{"compound": "Na2HOI", "space_group": "Pnma, No. 62", "method": "PBEsol", "remark": "doubtful", "reciprocal of the direction-averaged inverse hole effective mass [mₑ]": 2.737}
{"compound": "barium metatitanate (BaTiO3)", "space_group": "Pm-3m, No. 221", "system": "constrained to the PbTiO3 lattice", "method": "PET-OMat-S (machine-learned potential)", "lowest q = 0 optical phonon frequency ν_opt (minus sign if imaginary) [1/cm]": -160.4}
{"compound": "WMoS3Se", "space_group": "Cm, No. 8", "system": "+3% equibiaxial strain in (100)", "method": "r2SCAN+rVV10", "reciprocal of the direction-averaged inverse hole effective mass [mₑ]": 0.583}
{"compound": "cubic perovskite LaNiO3", "system": "P = 2 GPa", "method": "CHGNet 0.3.0 (machine-learned potential)", "volume [Å^3/atom]": 11.4, "experiment": "LaNiO3 (R-3c) at ambient pressure: volume = 11.25 Å³/atom (diffraction)"}
{"compound": "CrFePt2Cd2", "space_group": "R3m", "method": "r2SCAN", "remark": "not the ground state", "N(E) within ~0.2 eV of E_F [states/eV per atom]": 0.552, "spin polarisation of the electronic states near the Fermi level [%]": -1.65, "highest spin moment of any atom [μ_B]": 3.618}
{"compound": "LiScO2", "space_group": "Pnma", "method": "PBEsol", "calculated direct band gap [eV]": 4.276}
{"compound": "Zr2TaC", "space_group": "P63/mmc", "method": "LDA", "N(E) within ~0.2 eV of E_F [states/eV per atom]": 0.914}
{"compound": "WMoSe4", "space_group": "P-6m2", "method": "GW (G0W0 from PBE)", "remark": "doubtful", "calculated direct band gap [eV]": 1.742, "experiment": "WMoSe4 (alloy, P63/mmc): smallest direct gap = 1.56 eV (optical absorption at room temperature)"}